Computed values

L12 Cu3Au (Pm-3m) | PBE+D3 | P-wave velocity 4.41 km/s | transverse sound velocity 2.14 km/s | T_Debye 302 K; vs observed: Debye temperature = 285 K (calorimetric, low-temperature limit)
Tl4Ta2S11 (P-1) | DFT-r2SCAN | mean atomic volume 26.8 Å³/atom; vs observed: volume = 25.74 Å³/atom (diffraction)
NbMn2 Laves phase | DFT-PBEsol | Nb spin magnetic moment m_s 0.00 μB | Mn spin magnetic moment m_s 0.32 μB
Bi2Mo2O9 (P21/c) | PET-OMAD, harmonic, on a structure that the potential relaxed and DFT didn't (remark: without LO-TO splitting) | ω_max(Γ) 895 cm-1
Ce3Pd3Bi4 (I-43d) | BEEF-vdW | Ce spin magnetic moment m_s 0.00 μB
orthorhombic YFeO3 (Pnma) | r2SCANh | mean atomic volume 11.2 Å³/atom; vs observed: volume = 11.19 Å³/atom (diffraction)
nickel orthosilicate spinel | DFT (LDA) (remark: in its own antiferromagnetic order) | net magnetic moment μ 0.00 μ_B/atom
NaCl-type sodium bromide | RPBE | top Γ-point phonon frequency ν_max with the long-range dipole-dipole (LO-TO) correction 185 cm-1 | longitudinal optical phonon frequency at the Γ point 185 cm-1; vs observed: zone-centre LO phonon = 209 cm⁻¹ (infrared reflectivity oscillator fit)
BaLa2In2S7 (Pbam) | PBE0 | mean atomic volume 24.7 Å³/atom
dolomite (calcium magnesium carbonate) | DFT (LDA) | cell parameter a 4.761 Å | c-axis length 15.506 Å; vs observed: a = 4.807, c = 16.003 Å (dolomite, single crystal)
NaAlGe (P4/nmm) | revPBE | P-wave velocity 4.44 km/s | transverse sound velocity 2.53 km/s | T_Debye 297 K
EuCd2P2 (P-3m1) | revPBE | net magnetic moment μ 1.40 μ_B/atom; vs observed: saturation moment per atom = 1.38 μB (trigonal CaAl2Si2-type, 1.8 K, magnetometry)
wurtz-stannite Li2CdGeS4, geometry optimized with r2SCAN | G0W0 and the Wannier-Mott model, for the lowest exciton, which may be dark or indirect (remark: with the binding by the Wannier–Mott model) | computed E_g^opt 3.94 eV; vs observed: band gap = 3.15 eV
hydrogen trititanate (C2/m) | RPBE | formation energy -2.34 eV atom⁻¹
rhombohedral samarium | DFT-r2SCAN (remark: in its own antiferromagnetic order; 4f moments left out) | net magnetic moment μ 0.00 μ_B/atom
chalcopyrite copper gallium sulfide | DFT-HSE06 | static k value 8.8; vs observed: static permittivity = 7.6
La4FeSb2S10 (Pbcm) | BLYP | net magnetic moment μ 0.24 μ_B/atom
full-Heusler Ni2VSn | HSE06+D3 | mean atomic volume 13.1 Å³/atom; vs observed: volume = 13.74 Å³/atom (diffraction)
RuIn3 (P42/mnm) | r2SCAN+D4 | formation energy -0.24 eV atom⁻¹
Ag7PbP3S12 (P21/c), geometry optimized with r2SCAN | G0W0@r2SCAN, plus r2SCAN's shift by spin-orbit coupling | computed smallest direct gap 2.54 eV
WOCl4 (I4) | r2SCAN+D4 | cell parameter a 8.541 Å | c-axis length 3.916 Å; vs observed: a = 8.48, c = 3.995 Å (crystal structure determination)
ThO2 (Fm-3m) | MS2 | G (polycrystalline average) 95.4 GPa | E_iso 248 GPa | Poisson's ratio of a randomly oriented polycrystal 0.298 | elastic stiffness coefficient c11 375 GPa | elastic stiffness coefficient c12 118 GPa | elastic stiffness coefficient c13 118 GPa; vs observed: shear modulus = 98.7 GPa (ceramic, extrapolated to zero porosity), Young's modulus = 240 GPa (cubic), Poisson's ratio = 0.28 (cubic), C11 = 367 GPa (fluorite, single crystal, 300 K, ultrasonic pulse-echo), C12 = 106 GPa (fluorite, single crystal, 300 K, ultrasonic pulse-echo)
bismuth iron molybdate (C2/c) | revPBE+D3 (remark: D3 may have made this false) | mean atomic volume 13.9 Å³/atom
tetragonal TlInSe2 (I4/mcm) | PBE+D3 | bulk modulus 29 GPa
chromium tetraphosphide (C2/c) | PBE+U | Cr spin magnetic moment m_s 1.84 μB
hexagonal Laves phase GdRu2 | optB88-vdW | net magnetic moment μ 2.28 μ_B/atom; vs observed: saturation moment per atom = 2.1 μB (MgZn2 type, 0 K)
SrMg3SiN4 (I41/a), geometry optimized with r2SCAN | DD-RSH-CAM with spin-orbit coupling | computed smallest direct gap 4.76 eV
rock-salt niobium nitride | DFT-PBEsol | formation energy -1.16 eV atom⁻¹; vs observed: NbN (phase not stated): formation enthalpy = -237.7 kJ/mol (298 K)
bixbyite dysprosium oxide | revPBE | mean atomic volume 15.5 Å³/atom; vs observed: volume = 15.01 Å³/atom (diffraction)
langasite-type CTGS | HSE06+D3 | bulk modulus 116 GPa
tantalum nickel sulfide (Cmcm) | rVV10 | cell parameter a 3.456 Å | lattice parameter b 12.169 Å | c-axis length 15.313 Å; vs observed: a = 3.415, b = 12.146, c = 15.097 Å (orthorhombic, earlier experimental structure determination, on the paper's own axes)
perovskite erbium orthoferrite | DFT-PBEsol (remark: 4f levels left out) | computed electronic band gap 0.33 eV; vs observed: ErFeO3 (Pnma): band gap = 2.1 eV (nanostructure)